With vdW-DF3-opt2, we obtain for dimolybdenum trisulfide (P2_1/m) an E_f of -0.81 eV/atom. Experimentally, it has a formation enthalpy of -99 kcal/mol (298 K). Calculations on wurtzite MgTe (P63mc) with HSE06 yield an E_f of -1.04 eV/atom. In the lab, it shows a formation enthalpy of -208 kJ/mol (powder, tabulated experimental enthalpy). With OFR2, we obtain for Tl6SI4 (P4/mnc) an E_f of -0.61 eV/atom. As measured, it has a formation enthalpy of -595.1 kJ/mol (298 K, EMF). With r2SCAN, we obtain for kesterite copper zinc tin sulfide an E_f of -0.58 eV/atom. Experimentally, it has a formation enthalpy of -468 kJ/mol (at 298 K, by reaction calorimetry from simple sulphides). With RPBE, we obtain for C14 TaFe2 an E_f of -0.19 eV/atom. Experiment gives TaFe2 (P63/mmc) a formation enthalpy of -57.8 kJ/mol. With MS2, we obtain for c-zirconium dioxide an E_f of -3.51 eV/atom. Measurements on ZrO2 (α, monoclinic, P21/c) find a formation enthalpy of -263.04 kcal/mol (single crystal, 298.15 K). With revTPSS, we obtain for diopside (calcium magnesium metasilicate) an E_f of -2.99 eV/atom. Measurements on it find a formation enthalpy of -3206.2 kJ/mol, or -3.323 eV/atom (diopside, 298 K). Calculations on orthorhombic calcium zirconium oxide (Pnma) with vdW-DF-cx yield an E_f of -3.46 eV/atom. Experimentally, it has a formation enthalpy of -1776 kJ/mol (powder, 298.15 K, hydrofluoric acid solution calorimetry).